Ta₃N₂S in No. 194
functional: WC
calculated band gap: 0.00 eV

TiZrBa₂S₆ in No. 225
functional: DFT-HSE06
calculated band gap: 0.74 eV

RbCuO2 in Cmcm
functional: DD-r2SCANH
calculated band gap: 4.39 eV

NiAs-type BaO in P63/mmc, +2% biaxial strain in the (10-10) plane, other dimensions held
functional: DFT-HSE06
calculated band gap: 3.75 eV
expt.: unstrained BaO (Fm-3m): band gap 4.2 eV (single crystal)

titanium orthosilicate in No. 20, lattice fixed to that of SnSiO₄
functional: DFT-HSE06
calculated band gap: 6.08 eV

Zn₄NiSc in No. 187
functional: HSE12s
calculated band gap: 0.00 eV

reidite-type hafnium silicate, +2.4% equibiaxial strain in (110)
functional: HSE12s
calculated band gap: 6.77 eV
expt.: unstrained HfSiO4 (amorphous): band gap 6.0 eV

CuScS₂ in No. 113
functional: DFT-PBEsol
calculated band gap: 0.95 eV
expt.: CuScS2 (P3m1): band gap 2.05 eV (powder, diffuse reflection spectroscopy)

NbZn in P4/mmm
functional: DFT-HSE06
calculated band gap: 0.00 eV

CdBeSeTe in No. 25, +1% equibiaxial strain in (100)
functional: HISS
calculated band gap: 2.04 eV

InAgTeSe in No. 1
functional: DFT-PBEsol
calculated band gap: 0.00 eV

In3Ga3SbAs5 in Pmm2
functional: DFT-HSE06
calculated band gap: 0.35 eV

Ga2AlN2P in Imm2, +1.5% biaxial strain in the (100) plane
functional: B1WC
calculated band gap: 0.83 eV

Tl₂LaAcSe₂S₂ in No. 10, [010]–[100] shear strain: +1.5%
functional: DFT-HSE06
calculated band gap: 2.54 eV

Ru₃Ti₂Zr in No. 123
functional: HSE12s
calculated band gap: 0.00 eV

montroydite (HgO) in Pnma, +1.12% shear strain between [100] and [001]
functional: HSE06+D3
remark: doubtful: two programs disagree under rVV10
calculated band gap: 2.59 eV
expt.: unstrained HgO (Pnma): band gap 2.2 eV (at an unstated temperature)

Rh₉TiTa₂ in No. 164
functional: DFT (LDA)
calculated band gap: 0.00 eV

SnCdSSe in No. 166
functional: SOGGA
remark: doubtful: the gap is so narrow that the bands may be crossed or inverted
calculated band gap: 0.05 eV

LuAlTa2O8 in Cmmm
functional: DFT-HSE06
calculated band gap: 4.07 eV

SrZn2TeO6 in R-3
functional: DD-r2SCANH
calculated band gap: 5.87 eV

ErSeF in No. 129
functional: HSE12s
calculated band gap: 0.00 eV

Rb2HgSe in Fm-3m, on the lattice of Cs2HgSe
functional: mTASK
calculated band gap: 3.68 eV

Al₂MoW₃C₂ in No. 156, lattice fixed to that of Nb₃MoAl₂C₂
functional: HSE03
calculated band gap: 0.00 eV

YBaSe₂F in No. 123, -2% equibiaxial strain in (001)
functional: HISS
calculated band gap: 2.67 eV